tetragonal BaCuGa2Zn (I-4m2) by r²SCAN+SOC -> N(E) within ~0.2 eV of E_F 0.589 states/eV per atom
rhombohedral Cu3PtTa2 (R-3m), keeping the Ta2PtAl3 lattice by HSEsol -> N(E) within ~0.2 eV of E_F 0.625 states/eV per atom
tetragonal Cu4Ti3 (I4/mmm), -2% biaxial strain parallel to (001) by DFT-r2SCAN -> N(E) within ~0.2 eV of E_F 0.413 states/eV per atom, spin polarization around the Fermi energy -1.10 %, maximum atom-resolved spin moment 0.421 Bohr magnetons, strain energy per atom 7.202 meV/atom, average in-plane normal stress (+ tensile, − compressive) -4.092 GPa; vs experimental value: unstrained Cu4Ti3 (I4/mmm): ordered moment 0.17 μB (single crystal, for Ti, 5 K, single-crystal neutron diffraction)
tetragonal Ba2Mg (I4/mmm), keeping the Ba2Al lattice by DFT-r2SCAN -> N(E) within ~0.2 eV of E_F 1.141 states/eV per atom, avg. Fermi velocity v_F 3.673 10⁵ m/s
LaMnSi (P4/nmm), on the lattice of LaMnGe by DFT-r2SCAN (remark: doubtful: it relaxed to a cell whose proportions differ from the given one's by over 8%) -> N(E) within ~0.2 eV of E_F 0.485 states/eV per atom, spin polarization around the Fermi energy -49.53 %, maximum atom-resolved spin moment 3.949 Bohr magnetons; vs experimental value: LaMnSi (P4/nmm): ordered moment 3.27 μB (for Mn, at 1.4 K, by neutron diffraction, on a polycrystal)
tetragonal NiPd2Ta (P4/mmm) by vdW-DF2 -> N(E) within ~0.2 eV of E_F 1.783 states/eV per atom, avg. Fermi velocity v_F 1.613 10⁵ m/s, spin polarization around the Fermi energy 23.55 %, maximum atom-resolved spin moment 0.281 Bohr magnetons
CsCl-type MnNi, +1.6% strain applied along the [110] axis by DFT (LDA) -> N(E) within ~0.2 eV of E_F 0.782 states/eV per atom, avg. Fermi velocity v_F 3.294 10⁵ m/s, spin polarization around the Fermi energy -63.95 %, maximum atom-resolved spin moment 3.359 Bohr magnetons
hexagonal Al2Hf6Ni (P-62m) by DFT-r2SCAN -> N(E) within ~0.2 eV of E_F 0.865 states/eV per atom
Au4AgIn (C2/m), +1.6% uniaxial strain along [001], other dimensions held by DFT-PBEsol -> N(E) within ~0.2 eV of E_F 0.323 states/eV per atom, strain energy per atom 2.179 meV/atom, σ_uniaxial (tensile > 0) 2.449 GPa
orthorhombic CN2Nb3Ti (Imm2) by DFT-r2SCAN -> N(E) within ~0.2 eV of E_F 0.460 states/eV per atom
tetragonal FeNSr (P4/nmm) by WC -> N(E) within ~0.2 eV of E_F 0.298 states/eV per atom, spin polarization around the Fermi energy -36.57 %, maximum atom-resolved spin moment 2.272 Bohr magnetons
tetragonal Cd2RuZr3 (P4/mmm), keeping the Ti3RuCd2 lattice by DFT-HSE06 -> N(E) within ~0.2 eV of E_F 0.462 states/eV per atom
tetragonal MnNiSi4 (P4/mmm) by optB86b-vdW -> N(E) within ~0.2 eV of E_F 0.519 states/eV per atom
Mg7Ga (Fm-3m) by SOGGA -> N(E) within ~0.2 eV of E_F 0.428 states/eV per atom, G_VRH 21.53 GPa, E_VRH 54.94 GPa, C11 57.65 GPa, C12 32.39 GPa, C44 30.79 GPa
orthorhombic Rh3Ru (Cmmm) by DFT-HSE06 -> N(E) within ~0.2 eV of E_F 0.837 states/eV per atom, avg. Fermi velocity v_F 6.617 10⁵ m/s, G_VRH 198.0 GPa, E_VRH 490.2 GPa, ν_VRH 0.238, aggregate compressional wave velocity V_P 6.736 km/s
orthorhombic Al2CuMo3 (Amm2) by HSE12+SOC -> N(E) within ~0.2 eV of E_F 0.448 states/eV per atom
orthorhombic Ga2NSb (Pmc2_1), at 8 GPa by WC -> N(E) within ~0.2 eV of E_F 0.190 states/eV per atom
trigonal AuIn2Pd (P-3m1) by r²SCAN-L -> N(E) within ~0.2 eV of E_F 0.442 states/eV per atom, avg. Fermi velocity v_F 8.773 10⁵ m/s
tetragonal Al4HfNi5 (P4/mmm) by DFT-r2SCAN -> N(E) within ~0.2 eV of E_F 0.575 states/eV per atom
Sc6In2O (Fm-3m) by vdW-DF2 -> N(E) within ~0.2 eV of E_F 1.288 states/eV per atom
orthorhombic AsCuS (Pmn2_1) by DFT-HSE06 -> N(E) within ~0.2 eV of E_F 0.262 states/eV per atom
cubic MgNi2Zr (Fm-3m) by DFT-r2SCAN -> N(E) within ~0.2 eV of E_F 0.688 states/eV per atom, avg. Fermi velocity v_F 4.850 10⁵ m/s
trigonal Al5Cu (P-3m1), keeping the AgAl5 lattice by DFT-r2SCAN -> N(E) within ~0.2 eV of E_F 0.395 states/eV per atom, direction-averaged Drude plasma frequency 9.158 eV, ω_p (basal plane) 9.665 eV, ω_p ∥ c 8.046 eV, mean ρ_0 × λ over crystal directions 6.884 10⁻¹⁶ Ω m², basal-plane ρλ 6.270 10⁻¹⁶ Ω m²
B2 RhAl (Pm-3m), +1% uniaxial strain along [110] by vdW-DF-cx -> N(E) within ~0.2 eV of E_F 0.330 states/eV per atom, avg. Fermi velocity v_F 5.084 10⁵ m/s, strain energy per atom 1.066 meV/atom, σ_uniaxial (tensile > 0) 2.519 GPa